{"compound": "roquesite (InCuS2)", "method": "HSE06 hybrid DFT", "calculated band gap [eV]": 1.29, "experiment": "band gap 1.5 eV (optical absorption and thermoreflectance)"}
{"compound": "CePt3Al2", "space_group": "P6/mmm", "method": "r2SCAN meta-GGA", "remark": "the magnetic order is undecided", "largest atomic moment [μB]": 0.97, "magnetisation [T]": 0.11, "size of the spin polarisation at Fermi level [%]": 46, "lead of parallel spins over the best other order [meV per magnetic atom]": 1}
{"compound": "calcium zinc oxide Ca5ZnO6", "space_group": "#5", "method": "r2SCAN+rVV10", "net magnetic moment [μB per atom]": 0.00}
{"compound": "calcium manganese carbide CaMnC", "space_group": "#129", "method": "r2SCAN+rVV10", "largest atomic moment [μB]": 1.86, "magnetisation [T]": 0.00, "size of the spin polarisation at Fermi level [%]": 0.00, "lead of parallel spins over the best other order [meV per magnetic atom]": -14}
{"compound": "FeSn2(CN)6", "space_group": "P-3", "method": "r2SCAN+rVV10", "volume [Å³ per atom]": 15.3}
{"compound": "ordered Mg0.5Cd0.5Se", "space_group": "#33", "system": "neutral point defect V_Mg", "method": "r2SCAN meta-GGA", "change of the net moment by a vacancy [μB]": 0.00}
{"compound": "Na2Sn2Se3", "space_group": "I213", "system": "start: r²SCAN", "method": "G0W0@r2SCAN", "least direct gap by G0W0 from r2SCAN [eV]": 1.56, "excess of the least direct gap over the band gap by G0W0 from r2SCAN [eV]": 0.05}
{"compound": "Mg2ZrIn3 intermetallic", "space_group": "#123", "method": "r2SCAN meta-GGA", "density [g/cm³]": 6.02, "energy above competing phases [meV/atom]": 93, "cohesive energy [eV/atom]": 2.92, "states at Fermi level [per eV per atom]": 0.59}
{"compound": "MgCd2ZnTe4", "space_group": "I-4", "method": "HSE06 hybrid DFT", "calculated band gap [eV]": 2.04}
{"compound": "BaPd3Au2", "space_group": "P6/mmm", "method": "r2SCAN meta-GGA", "remark": "+1.26 eV and +0.90 eV on other faces", "adsorption energy of H less that of S by r2SCAN [eV]": 0.90}
{"compound": "SrMnHf7O16", "space_group": "P1", "method": "PBE0", "calculated least direct gap [eV]": 5.88, "density [g/cm³]": 8.88, "energy above competing phases [meV/atom]": 41}
{"compound": "Au2Tl2P2Se6", "space_group": "#12", "method": "HSE06 hybrid DFT", "calculated band gap [eV]": 1.73}
{"compound": "Y4TeS2", "space_group": "R-3m", "system": "(10-17) surface", "method": "r2SCAN meta-GGA", "work function [eV]": 2.88}
{"compound": "Ta3In intermetallic", "space_group": "#223", "system": "(110) slab", "method": "r2SCAN meta-GGA", "remark": "on (110), with the saddle 0.87 eV below the gas", "barrier to splitting gaseous H2O in r2SCAN [eV]": 0.00}
{"compound": "D019 Al3La", "method": "r2SCAN meta-GGA", "mean energy of a set of vacancies [eV]": 2.02}
{"compound": "vanadium sulfide VS3", "space_group": "#11", "method": "r2SCAN+D4", "bulk modulus [GPa]": 40}
{"compound": "lanthanum cobalt germanide LaCoGe", "space_group": "#129", "system": "(001) slab", "method": "r2SCAN meta-GGA", "surface energy [J/m²]": 0.43}
{"compound": "BaAl4", "space_group": "I4/mmm", "method": "r2SCAN meta-GGA", "density [g/cm³]": 3.45, "energy above competing phases [meV/atom]": -105, "cohesive energy [eV/atom]": 3.56, "states at Fermi level [per eV per atom]": 0.23, "experiment": "density 3.54 g/cm³ (X-ray density)"}
{"compound": "CuGeAsSe", "space_group": "#160", "method": "HSE06 hybrid DFT", "formation energy [eV per atom]": -0.22}
{"compound": "PrAsO4", "space_group": "#88", "method": "r2SCAN meta-GGA", "remark": "4f levels left out", "calculated band gap [eV]": 5.03}
{"compound": "calcium tin oxide Ca2SnO4", "space_group": "#55", "method": "DFT (PBEsol)", "net magnetic moment [μB per atom]": 0.00}
{"compound": "strontium iridium tantalum oxide Sr2IrTaO6", "space_group": "#12", "system": "neutral point defect V_O", "method": "r2SCAN meta-GGA", "change of the net moment by a vacancy [μB]": 0.00}
{"compound": "Cr2Ni intermetallic", "space_group": "#136", "method": "r2SCAN meta-GGA", "largest atomic moment [μB]": 2.83, "magnetisation [T]": 0.00, "size of the spin polarisation at Fermi level [%]": 0.00}
{"compound": "lutetium yttrium iridium oxide LuY17Ir6O36", "space_group": "#1", "method": "r2SCANh", "formation energy [eV per atom]": -3.08}